Simulation summary

Within RPBE, the (110) surface of GeSiTi in F222 (8.5-Å-thick slab) is found to have a density of states within about 0.2 eV of the Fermi level of 0.558 states/eV per atom.
Within PBE, V_O (q = 0) (next to 1 Cd and 3 Mg) in CdMgO₃Zn in P3m1 (24-atom simulation cell) is found to have a mean outward shift of the defect site's first shell of neighbours of -0.029 Å and a largest shift of a host atom of 0.354 Å.
Within LDA, C₈Fe₆OsRu in R3 is found to have an energy of formation of 0.47 eV/atom.
Within r2SCAN+D3(BJ), Sn_Zr (q = 0) in Se₆SnTaZr in P3m1 (36-atom simulation cell) is found to have a mean outward shift of the defect site's first shell of neighbours of 0.026 Å and a largest shift of a host atom of 0.033 Å.
Within r2SCAN+SOC, As substituting for S (site 3 of 3) in TaMoS3Se in P3m1 (1 in 12) is found to have a density of states within about 0.4 eV of the Fermi level of 0.344 states/eV per atom.
Within PBE, a (110) slab of AlAs (approximately 10 Å thick, with Sb on the outermost As sites) is found to have an ionization energy of 4.72 eV.
Within PBE, the (001) surface of alpha-CrO₄Sr₂ in I4/mmm (12.7-Å-thick slab) is found to have a net moment of 0.29 μB/atom.
The (112̄0) surface of GaInNSb in P3m1 (3.9-Å-thick slab) was studied in r2SCAN (remark: doubtful: it includes the strain energy of another functional's geometry), where its surface energy equals 0.21 J/m2.
When NiSi (Pnma) is measured, the volume is 12.15 Å³/atom (diffraction). Within RPBE, B31 NiSi is found to have a volume of 12.5 Å³/atom.
A free-standing 2D crystal of Ga₃InSe₄ in Cm (2-layer slab) was studied in HSE06@PBE, where its theoretical band gap equals 1.94 eV.
Within r2SCAN+D3(BJ)-ATM, V_Sc (q = 0) (6-fold site) in AlGaO₆Sc₂ in Cm (30-atom simulation cell) is found to have a net spin moment of the cell of 3 μB and a largest spin moment on one atom of 0.734 μB.
A (101̄0) slab of Fe₂Ni (thickness ≈ 10 Å, indexed as {211} in the underlying cubic cell, Ru substituted for the outermost Fe) was studied in AM05, where its net moment equals 1.42 μB/atom.
The (11-20) surface of PtPd2Bi3 in R-3c (3.7 Å film) was studied in PET-OMAD-S (machine-learned potential), where its surface energy equals 0.61 J/m2.
Hf₄O₁₆Si₂SnTi in P4̄m2 was studied in MACE-MPA-0 (machine-learned potential), where its transverse speed of sound in a polycrystal equals 3.055 km/s and its elastic Debye temperature equals 447.2 K.
C₃HfTa₂ in I4/mmm was studied in PBEsol, where its density of states within about 0.4 eV of the Fermi level equals 0.286 states/eV per atom, its shear modulus (Hill average) equals 223.7 GPa, its Young's modulus (Hill average) equals 542.6 GPa, its elastic constant C11 equals 590.3 GPa, its elastic constant C12 equals 232.6 GPa and its elastic constant C13 equals 118.8 GPa.
Al₂GaLaO₆ in R3 was studied in AM05, where its theoretical band gap equals 4.00 eV.
Within HSE06, Pb4FeRuTa2O12 in I4/mmm is found to have a largest spin moment on one atom of 3.976 μB.
Mg2Cd4SSe5 in P3m1 was studied in PBE+D3(BJ), where its hole mass (harmonic mean over directions) equals 0.326 m_e.
Liᵢ (q = 0) in bcc Li (pure-element reservoirs, 54-atom supercell) was studied in PBEsol, where its defect formation energy equals 0.55 eV.
Cs2NiPd2Se4 in Fmmm was studied in SevenNet-0 (machine-learned potential), where its volume equals 29.5 Å³/atom.
Al₅As₄GaP₂ in Cm was studied in rev-vdW-DF2 (remark: doubtful), where its mean electron mass equals 0.33 m_e.
Measurements on MgAu (Pm-3m) find a volume of 17.31 Å³/atom (diffraction). B2 MgAu in Pm-3m was studied in PET-MAD-S 1.6 (machine-learned potential), where its volume equals 17.6 Å³/atom.
Within PBEsol, GeHf₄O₁₆SiSn₂ in P4̄m2 is found to have an energy of formation of -2.72 eV/atom.
Within PBE+D3(BJ), Oᵢ (q = 0) in PtS₂Se₂Ta in P3̄m1 (24-atom simulation cell) is found to have a largest shift of a host atom of 0.486 Å.